Simulation summary

When Rb<sub>3</sub>YI<sub>6</sub> (space group No. 148) is calculated with HSE03, the cell volume per atom is 52 A^3/atom. When LiZn<sub>2</sub>AlSe<sub>4</sub> (space group No. 82) is calculated with r2SCAN+D3(BJ), the cell volume per atom is 22 A^3/atom. We ran PET-OMAD-S (machine-learned potential) on RuRhPtAl<sub>3</sub> (space group No. 38) (+3% biaxial strain in the (001) plane) and found that its cell volume per atom is 14 A^3/atom. We ran DFT (PBEsol) on NaAlPH (space group No. 186) (at 10 GPa) and found that its cell volume per atom is 14 A^3/atom. When RhPtAl<sub>2</sub> (space group No. 47) is calculated with DFT (PBEsol), the cell volume per atom is 14 A^3/atom. When HfS<sub>2</sub> (space group No. 166) (at 0.5 GPa) is calculated with rev-vdW-DF2, the cell volume per atom is 22 A^3/atom. When SrTa<sub>2</sub>O<sub>6</sub> (space group No. 55) is calculated with DFT (PBEsol), the cell volume per atom is 13 A^3/atom. Measurements on SrTa2O6 (Pnma) find a volume of 13.12 Å³/atom (diffraction). We ran rev-vdW-DF2 on HfSnSe2Te2 (space group C2/m) and found that its cell volume per atom is 30 A^3/atom. When Zn2SnTe4 (space group P-42m) is calculated with DFT (PBEsol), the cell volume per atom is 31 A^3/atom. We ran PBEsol+D3(BJ) on In<sub>2</sub>Al<sub>2</sub>NP<sub>3</sub> (space group No. 38) and found that its cell volume per atom is 20 A^3/atom. When Cs<sub>3</sub>K<sub>2</sub>AgSb<sub>2</sub> (space group No. 166) is calculated with HSE06 hybrid DFT, the cell volume per atom is 43 A^3/atom. We ran WC on Mg3ZnO4 (space group Pmm2) and found that its cell volume per atom is 11 A^3/atom. When WRu<sub>4</sub>Al<sub>3</sub> (space group No. 139) (-1.5% uniaxial strain along [100]) is calculated with r2SCAN meta-GGA, the cell volume per atom is 14 A^3/atom. When InGa<sub>5</sub>AlP<sub>7</sub> (space group No. 160) is calculated with r2SCAN meta-GGA, the cell volume per atom is 21 A^3/atom. We ran vdW-DF-C09 on NaCuMgSnSe4 (space group I-4) and found that its cell volume per atom is 27 A^3/atom. When In<sub>3</sub>Ga<sub>2</sub>As<sub>5</sub> (space group No. 160) (-1.5% biaxial strain in the (0001) plane) is calculated with DFT (PBEsol), the cell volume per atom is 25 A^3/atom. When TlIn3P2Bi2 (space group C2) is calculated with HSE06 hybrid DFT, the cell volume per atom is 32 A^3/atom. When Sc<sub>2</sub>SeSCl<sub>2</sub> (space group No. 25) is calculated with r2SCAN+rVV10, the cell volume per atom is 24 A^3/atom. When AlSb (space group No. 136) (-0.5% uniaxial strain along [110]) is calculated with DFT (PBEsol), the cell volume per atom is 31 A^3/atom. As measured, unstrained AlSb (F-43m) has a volume of 28.86 Å³/atom (diffraction). We ran DFT-LDA on Cs<sub>2</sub>HgBr (space group No. 63) and found that its cell volume per atom is 45 A^3/atom. We ran r2SCAN meta-GGA on InSbO<sub>2</sub> (space group No. 166) and found that its cell volume per atom is 16 A^3/atom. We ran r2SCAN meta-GGA on AlNbO<sub>4</sub> (space group No. 30) (+1.6% uniaxial strain along [100]) and found that its cell volume per atom is 10 A^3/atom. We ran DFT (PBEsol) on NbRu<sub>4</sub>Zn<sub>2</sub>Ge (space group No. 123) and found that its cell volume per atom is 14 A^3/atom. When NaBiTi2O6 (space group P4mm) is calculated with HSE06 hybrid DFT, the cell volume per atom is 13 A^3/atom.